Calculated properties

formula  space group  case  experimental value  theory  remark  result
C<sub>18</sub>H<sub>12</sub>N<sub>4</sub>  P-1  -  -  r2SCAN+D3(BJ)  -  m<sub>e</sub>* 1.37 m_0
Sn<sub>4</sub>Cu<sub>3</sub>Ag<sub>9</sub>  Pm  -  -  r²SCAN  -  DOS near E<sub>F</sub> (about ±0.4 eV) 0.234 states/eV per atom
TaV2S4Se2  P3m1  -  -  rev-vdW-DF2  -  calculated density 5.459 g/cm^3; nearest-neighbor distance averaged over all atoms 2.446 Å; a-axis lattice constant 3.268 Å; length of lattice vector c 18.71 Å; mean distance d<sub>avg</sub> of the 6 nearest atoms from the V site 2.383 Å
chloroaniline  P2<sub>1</sub>/m  -  -  r2SCAN+D3(BJ)  -  mean atomic volume 10.6 A^3/atom
Bi<sub>2</sub>SnIn<sub>9</sub>  P4/mmm  +1% (001) biaxial strain  -  r²SCAN  -  DOS near E<sub>F</sub> (about ±0.4 eV) 0.494 states/eV per atom
Ni<sub>5</sub>Pt<sub>7</sub>  Pmm2  -  -  HSE06  -  net magnetic moment μ 0.61 μ_B/atom
Sc<sub>3</sub>LaAs<sub>4</sub>Se<sub>4</sub>  Pm  +0.75% (010) biaxial strain  -  HSE06  -  a-axis lattice constant 7.125 Å; unit-cell parameter b 3.757 Å; length of lattice vector c 9.532 Å; calculated density 5.788 g/cm^3; nearest-neighbor distance averaged over all atoms 2.718 Å; minimum distance from Se to its nearest neighbors 2.763 Å
PdK<sub>2</sub>S<sub>2</sub>  Immm  -  -  r²SCAN  -  a-axis lattice constant 3.614 Å; unit-cell parameter b 7.141 Å; length of lattice vector c 9.373 Å; calculated density 3.415 g/cm^3; nearest-neighbor distance averaged over all atoms 2.729 Å; minimum pair distance r<sub>min</sub> around Pd sites 2.381 Å
Sn<sub>2</sub>Ag<sub>5</sub>Cu<sub>5</sub>  Pmmm  -  -  PBEsol  -  mean atomic volume 15.3 A^3/atom
GaSb  P2/m  -  GaSb (F-43m): formation enthalpy = -41.9 kJ/mol  MACE-MPA-0 (machine-learned potential)  -  heat of formation 0.09 eV/atom
Mo<sub>3</sub>NbSSe<sub>7</sub>  Pm  -  -  vdW-DF2  -  heat of formation -0.66 eV/atom
PbLiRbF<sub>6</sub>  P312  at the lattice parameters of RbLiGeF<sub>6</sub>  -  HSE06  -  calculated min. direct gap 5.908 eV
SnCd<sub>2</sub>O<sub>3</sub>  P-3m1  -  -  optPBE-vdW  -  heat of formation -1.12 eV/atom
SnCrS<sub>2</sub>  R-3m  uud state  -  HISS  -  DOS near E<sub>F</sub> (about ±0.4 eV) 0.132 states/eV per atom; spin polarization around the Fermi energy 5.82 %; maximum local spin moment 2.768 μ_B; energy relative to the ferromagnetically initialized state -1.612 meV per Cr atom
Al<sub>3</sub>ZnNi<sub>2</sub>Y<sub>3</sub>  P-62m  -  -  SevenNet-0 (machine-learned potential)  -  heat of formation -0.54 eV/atom
Mn2Ti2CSi2  I4/mmm  on the lattice of Mn2Zr2CSi2  -  PBEsol  -  transverse acoustic velocity v<sub>T</sub> in polycrystalline form 4.074 km s⁻¹; elastic Debye temperature θ<sub>D</sub> 562.4 K
GaAl<sub>5</sub>Sb<sub>5</sub>As  P1  -  -  r2SCAN+D4+SOC  -  mean atomic volume 27.9 A^3/atom
Ti3Ta2NbGe4  Amm2  -  -  PBEsol  -  mean atomic volume 15.9 A^3/atom
Ir<sub>4</sub>Sb<sub>4</sub>SeS<sub>3</sub>  R3  -  -  r²SCAN  -  m<sub>h</sub>* (harmonic average over directions) 0.475 m_0
VNbCr<sub>2</sub>O<sub>8</sub>  P2/m  at the lattice parameters of Ti<sub>2</sub>NbVO<sub>8</sub>  -  HSE06  doubtful: the run may have ended in a false, metastable or unconverged electronic or spin state  maximum local spin moment 2.669 μ_B
CuMn<sub>2</sub>Ge  P4/mmm  parallel spins  -  AM05  -  maximum local spin moment 2.546 μ_B
Cu<sub>5</sub>Ti  F-43m  uniaxially strained by +1.5% along [110]  -  HSE06  -  calculated band-gap energy 0.00 eV
Zr<sub>8</sub>C<sub>4</sub>O  P-4m2  -  -  SevenNet-0 (machine-learned potential)  -  Voigt–Reuss–Hill shear modulus 59.73 GPa; Hill-averaged Young's modulus 158.0 GPa; C<sub>11</sub> 330.4 GPa; C<sub>12</sub> 98.03 GPa; C<sub>13</sub> 91.48 GPa; C<sub>33</sub> 176.0 GPa
Ga<sub>2</sub>Hf<sub>7</sub>O<sub>6</sub>  C2/m  -  -  PBEsol  doubtful: two programs disagree under PBEsol  heat of formation -2.25 eV/atom